Simulation summary

| Compound | Space group | Case | experiment | Functional | Result |
|---|---|---|---|---|---|
| Al6WO12 | R-3, no. 148 | at 4 GPa | - | hybrid DFT (HSE06) | computed minimum vertical band gap 4.313 eV |
| chalcopyrite CdGeAs2 | I-42d | +3.6% shear strain between [001] and [110] | unstrained CdGeAs2 (chalcopyrite, I-42d): band gap 0.53 eV (298 K) | B1WC | computed minimum vertical band gap 0.362 eV |
| YRhTe | F-43m, no. 216 | -1.6% biaxial strain in the (111) plane | - | hybrid DFT (HSE06) | computed minimum vertical band gap 0.894 eV |
| CaHfN2 | R-3m, no. 166 | - | - | hybrid DFT (HSE06) | computed minimum vertical band gap 2.347 eV |
| BaSrSe2O8 | R-3 | - | - | HISS+SOC | computed minimum vertical band gap 7.423 eV; mh* (harmonic average over directions) 2.658 m₀; isotropic shear modulus μ (Hill approximation) 18.88 GPa; Hill-averaged Young's modulus 49.34 GPa; C11 71.37 GPa; C12 37.70 GPa |
| alpha-Bi2SeO5 | - | +1.6% uniaxial strain along [001], other dimensions held | - | DFT (LDA) | computed minimum vertical band gap 2.860 eV |
| LaSeF | P-6m2, no. 187 | - | LaSeF (P4/nmm): band gap 2.2 eV | DFT (LDA) | computed minimum vertical band gap 1.105 eV |
| Ca2Cd3Se4Te | Cm, no. 8 | - | - | optB88-vdW | computed minimum vertical band gap 1.082 eV |
| In3Al3Sb2As4 | P3m1, no. 156 | at 2 GPa | - | revM11 | computed minimum vertical band gap 5.121 eV |
| NbRuSb half-Heusler | - | - | - | hybrid DFT (HSE06) | computed minimum vertical band gap 2.342 eV |
| SrClI | P3m1, no. 156 | - | - | r2SCANh | computed minimum vertical band gap 5.344 eV |
| ZnCdSn2P3As | P1, no. 1 | +1% biaxial strain in the (001) plane | - | hybrid DFT (HSE06) | computed minimum vertical band gap 1.064 eV; ΔE vs. the undeformed cell 1.429 meV/atom; direction-averaged in-plane stress σip (positive for tension) 0.914 GPa |